compound & symmetry & system & theory & remark & result & lab value \\
\hline
tetragonal V$_{2}$PtNi$_{3}$ & No. 123 & - & PET-OMat-S (machine-learned potential) & - & bulk modulus 201 GPa & - \\
Sn2SeTe & - & sheet & DFT-HSE06 & - & theoretical direct band gap 0.906 eV & - \\
trigonal B$_{2}$NSb & No. 156 & - & r2SCAN+rVV10 & - & theoretical E$_{g}$ 0.0 eV & - \\
tetragonal Hf$_{2}$FeMg & No. 123 & - & DFT (LDA) & - & formation energy from the elements -0.1 eV/atom & - \\
monoclinic IrPb$_{2}$ & No. 12 & - & MACE-MPA-0 (machine-learned potential) & without LO-TO splitting & highest Γ-point phonon frequency 118 cm^-1 & - \\
tetragonal copper(II) metaarsenite & No. 135 & -0.75% (110) biaxial strain & rev-vdW-DF2 & doubtful & average electron effective mass 2.57 m₀ & - \\
rhombohedral Bi$_{2}$RuTiO$_{6}$ & No. 166 & under 1.5 GPa & DFT-PBEsol & - & cell volume per atom 12 Å³/atom & - \\
hexagonal diamond Si & P63/mmc & -3.6% biaxial strain in the (11-20) plane, other dimensions held & DFT-PBEsol & - & ΔE vs. the undeformed cell 40.70 meV per atom; average in-plane stress (σ$_{xx}$ + σ$_{yy}$)/2 (tensile > 0) -9.630 GPa & - \\
triclinic Na$_{2}$H$_{16}$SO$_{12}$ & No. 2 & +1.5% (001) biaxial strain & r2SCAN+D3(BJ) & - & cell volume per atom 8 Å³/atom & unstrained Na2H16SO12 (P-1): volume 8.45 Å³/atom (293 K, diffraction) \\
monoclinic Co$_{3}$PdTe$_{8}$ & No. 12 & -1.6% uniaxial deformation along [010] & DFT-r2SCAN & - & theoretical E$_{g}$ 0.0 eV & - \\
tetragonal YScTe & No. 129 & - & DFT (LDA) & - & cell volume per atom 23 Å³/atom & - \\
monoclinic PtV$_{2}$S$_{6}$ & No. 12 & - & r2SCAN+D3(BJ) & - & theoretical E$_{g}$ 0.0 eV & - \\
CaBeP2Te3Se3 & P1 & - & r2SCAN+D3(BJ) & - & average electron effective mass 0.74 m₀ & - \\
trigonal ScSnIO$_{6}$ & No. 149 & - & DFT-r2SCAN & doubtful: two programs disagree under PBEsol & optical constant n at 589 nm 2.934; optical extinction coefficient at a wavelength of 589 nm 0.226; optical constant n at 193 nm 2.391; optical extinction coefficient at a wavelength of 193 nm 1.475 & - \\
rhombohedral As$_{2}$SSe$_{2}$ & No. 166 & +2.4% uniaxial deformation along [11$\bar{2}$0] & r2SCAN+D3(BJ) & doubtful & directional harmonic mean hole mass ⟨1/m$_{h}$*⟩⁻¹ 0.392 m₀ & - \\
inverse Heusler Ti$_{2}$FeGa & - & - & LDA (VWN) & - & electronic density of states near the Fermi level (within about 0.2 eV) 1.665 states/eV per atom; average v$_{F}$ 1.522 10⁵ m/s & - \\
tetragonal Pt$_{2}$Pd$_{8}$MgInGe$_{2}$ & No. 139 & +1.2% (001) biaxial strain & DFT-r2SCAN & - & electronic density of states near the Fermi level (within about 0.4 eV) 0.564 states/eV per atom; ΔE vs. the undeformed cell 2.249 meV per atom; average in-plane stress (σ$_{xx}$ + σ$_{yy}$)/2 (tensile > 0) 1.886 GPa & - \\
hexagonal BaLiBi & No. 194 & strained +1.8% in shear between [0001] and [1$\bar{1}$00] & DFT-r2SCAN & - & theoretical direct band gap 1.060 eV & - \\
cubic TiIrCoRu & No. 216 & - & PBEsol+DMFT & - & largest local d moment surviving at long times in the paramagnet 1.220 μB; maximum equal-time d-shell moment 1.716 μB; quasiparticle mass enhancement factor m*/m$_{b}$ 2.559 & - \\
tetragonal Pt$_{2}$Cu$_{3}$ & No. 139 & - & DFT-PBEsol & without LO-TO splitting & highest Γ-point phonon frequency 248 cm^-1 & - \\
trigonal CsKTeSe & No. 156 & - & DFT-r2SCAN & - & formation energy from the elements -1.1 eV/atom & - \\
orthorhombic PdSn$_{3}$ & No. 64 & -0.5% (001) biaxial strain & DFT-r2SCAN & - & unit cell dimension a 17.24 Å; lattice parameter b 6.477 Å; unit-cell edge length c 6.558 Å; mass density 8.393 g cm⁻³; mean nearest-neighbour (NN) spacing 2.817 Å; d$_{min}$(Pd–first shell) 2.806 Å & PdSn3 (Cmce): a = 17.2, b = 6.47, c = 6.5 Å (diffraction, on the paper's own axes) \\
chalcopyrite cadmium tin diarsenide & - & -0.75% (110) biaxial strain & mTASK & - & theoretical direct band gap 0.454 eV & unstrained CdSnAs2 (chalcopyrite, I-42d): band gap 0.26 eV \\
CaNi2Sb2 & I4/mmm & - & HSE12s & - & theoretical E$_{g}$ 0.0 eV & - \\